Computed values

With PBE+D3(BJ), we obtain for SSeW [P-6m2] a heat of formation of -0.74 eV atom⁻¹.
Calculations on F3Mn2O [Imma] with PBE+U yield a heat of formation of -2.65 eV atom⁻¹.
Calculations on Hf2IrO8Ta [Cmm2] with TPSS (remark: doubtful: it includes the strain energy of another functional's geometry) yield a heat of formation of -2.66 eV atom⁻¹.
Calculations on C4Cr5Sr2 [C2/m] with PBE yield a heat of formation of 0.17 eV atom⁻¹.
Calculations on Al2AsSb [Pmm2] with r2SCAN yield a heat of formation of -0.42 eV atom⁻¹.
Calculations on Lu5Sn3 [P63/mcm] with AM05 (remark: doubtful: it includes the strain energy of another functional's geometry) yield a heat of formation of -0.68 eV atom⁻¹.
With SevenNet-l3i5 (machine-learned potential), we obtain for Ge2SbGaTe5 [P3m1] (remark: doubtful: it includes the strain energy of another functional's geometry) a heat of formation of -0.13 eV atom⁻¹.
With PBE, we obtain for CaCuO3Sr [Imm2] (remark: doubtful: it includes the strain energy of another functional's geometry) a heat of formation of -2.06 eV atom⁻¹.
With PBEsol, we obtain for Al3Eu2Zn [R-3m] a heat of formation of -0.42 eV atom⁻¹.
Calculations on AsO4Ta [Cmmm] with PBE (remark: doubtful: it includes the strain energy of another functional's geometry) yield a heat of formation of -1.91 eV atom⁻¹.
With SevenNet-l3i5 (machine-learned potential), we obtain for SnSi3O8 [R3m] a heat of formation of -2.33 eV atom⁻¹.
Experiment gives YTaO4 (P2/c) a formation enthalpy of -2067 kJ/mol (M' monoclinic, powder, 298 K, oxide melt solution calorimetry with literature oxide enthalpies). With SevenNet-l3i5 (machine-learned potential), we obtain for M'-type yttrium orthotantalate a heat of formation of -3.25 eV atom⁻¹.